Computed values

Y2SeS [No. 160] by MACE-MPA-0 (machine-learned potential) → compression modulus 82 GPa
Ag2ZnSiS3Se [Cm], on the lattice of Ag2CdSiS3Se by r2SCAN meta-GGA (remark: without LO-TO splitting) → highest Γ-point phonon frequency 454 cm^-1
BaPd4O8 [No. 166], keeping the BaNi4O8 lattice by AM05+U (remark: doubtful: a missing or small moment may come from starting with too little spin, or none) → N(E) within ~0.4 eV of E_F 0.661 states/eV per atom
Na2ZnSiS2Se2 [Fmm2], -1.2% biaxial strain in the (010) plane by WC → V/N 23.6 Å^3/atom
MgCd2ZnSe4 [No. 160] by DFT (PBEsol) → formation enthalpy -0.74 eV/atom
chalcopyrite beryllium silicon nitride [No. 122], P = 5 GPa by DSH → calculated band gap 5.72 eV
Ca4Mg2SSe5 [No. 12] by PET-OMat-S+D3(BJ) (machine-learned potential) → V/N 23.1 Å^3/atom
Y6WO12 [No. 148], -1.2% [0001] uniaxial strain by r2SCAN meta-GGA → energy relative to the unstrained structure 1.395 meV atom⁻¹, σ (uniaxial, tension positive) -2.787 GPa
Zn4SSeTe2 [No. 8] by HSE06 hybrid DFT → lowest optical phonon frequency at Γ (imaginary shown as negative) 51.24 cm^-1
Hf3N4 (hafnium(IV) nitride) [No. 166] by r2SCAN meta-GGA (remark: without LO-TO splitting) → highest Γ-point phonon frequency 736 cm^-1
α-MgCl2 [R-3m] by PBEsol+D3(BJ) → V/N 21.0 Å^3/atom [measured: volume = 21.88 Å³/atom (diffraction)]
Gd3ScS [No. 221] by HSE06 hybrid DFT → V/N 30.6 Å^3/atom